When unstrained SeZn (F-43m) is measured, the band gap is 2.82 eV. When SeZn (ε_biax = +1% in the (110) plane) is calculated with GW (G₀W₀@PBE), the calculated lowest direct bandgap is 2.254 eV. Experiment gives unstrained SZn (zincblende, F-43m) a band gap of 3.66 eV (300 K). We ran r2SCAN meta-GGA on zinc-blende SZn in F-43m (ε_biax = +1.5% in the (001) plane) and found that its calculated lowest direct bandgap is 2.583 eV. When CdF2 (Fm-3m) is measured, the smallest direct gap is 8.4 eV. When fluorite CdF2 in Fm-3m is calculated with r2SCAN+rVV10, the calculated lowest direct bandgap is 4.192 eV. We ran HSE06 hybrid DFT on CsO3Br in R3m and found that its calculated lowest direct bandgap is 5.690 eV. When CaMg2Sb2 in P-3m1 ((0001) in-plane biaxial strain of -1.5%, no out-of-plane cell relaxation) is calculated with PBE0@PBE, the calculated lowest direct bandgap is 2.886 eV. In the lab, unstrained S2Sn (CdI2 type (C6), P-3m1) shows a smallest direct gap of 2.88 eV (direct transition, optical absorption). When 1T-S2Sn (ε_biax = +0.8% in the (0001) plane) is calculated with HSE06@PBE, the calculated lowest direct bandgap is 2.343 eV. When Al3InP4 in P-4m2 is calculated with GW (G₀W₀@PBEsol), the calculated lowest direct bandgap is 2.193 eV. When As2CaMg2 in P-3m1 is calculated with AM05, the calculated lowest direct bandgap is 1.587 eV. We ran r2SCAN meta-GGA on BInN2 in I-42d and found that its calculated lowest direct bandgap is 2.236 eV. When MgSSeZn in P3m1 (ε_biax = -1% in the (0001) plane) is calculated with WC, the calculated lowest direct bandgap is 1.702 eV. Experiment gives unstrained PbTe (rocksalt, Fm-3m) a smallest direct gap of 0.32 eV (300 K, direct). We ran HSE06@PBE on PbTe in Fm-3m (with the lattice vectors of BaTe) and found that its calculated lowest direct bandgap is 1.403 eV. When AsBO4 in I-4 (with the lattice vectors of BPO4) is calculated with PBE0@PBE, the calculated lowest direct bandgap is 7.426 eV. In the lab, Li3Sb (Fm-3m) shows a smallest direct gap of 3.1 eV (film, optical). We ran PBEsol+D3 on beta-Li3Sb ([110] axis strained uniaxially by -0.8%) and found that its calculated lowest direct bandgap is 2.630 eV. We ran WC on AlIn2N3 in P-3m1 and found that its calculated lowest direct bandgap is 1.210 eV. We ran HSE06@PBE on CdPbS2 in P-4m2 and found that its calculated lowest direct bandgap is 1.953 eV. When In4P3Sb in I-42m is calculated with GGA-PBEsol, the calculated lowest direct bandgap is 0.170 eV. We ran HSE06@PBE on antifluorite Rb2Se in Fm-3m and found that its calculated lowest direct bandgap is 2.956 eV. In experiments on unstrained InP (cubic (-43m), F-43m), the band gap is 1.35 eV. We ran r2SCAN meta-GGA on zinc-blende InP in F-43m (+2% biaxial strain in the (111) plane, other dimensions held) and found that its calculated lowest direct bandgap is 0.719 eV. When zinc-blende SiGe in F-43m (at 1 GPa) is calculated with GGA-PBEsol, the calculated lowest direct bandgap is 1.699 eV. In the lab, unstrained LaAlO3 (perovskite, R-3c) shows a band gap of 5.6 eV. When rhombohedral LaAlO3 in R-3c (-0.5% biaxial strain in the (0001) plane) is calculated with PBE0@PBE, the calculated lowest direct bandgap is 6.654 eV. When Li2N2Zr in P-3m1 (ε_biax = +1.6% in the (0001) plane) is calculated with HSE06@PBE, the calculated lowest direct bandgap is 3.843 eV. In experiments on Cl2Sr (Fm-3m), the band gap is 7.5 eV (Cl K and L2). When fluorite-type Cl2Sr is calculated with GW (G₀W₀@PBEsol), the calculated lowest direct bandgap is 7.976 eV. When matlockite-type FISr is calculated with HSE06@PBE, the calculated lowest direct bandgap is 5.479 eV. When C2Cs2Pt in P-3m1 is calculated with GW (G₀W₀@LDA), the calculated lowest direct bandgap is 1.775 eV.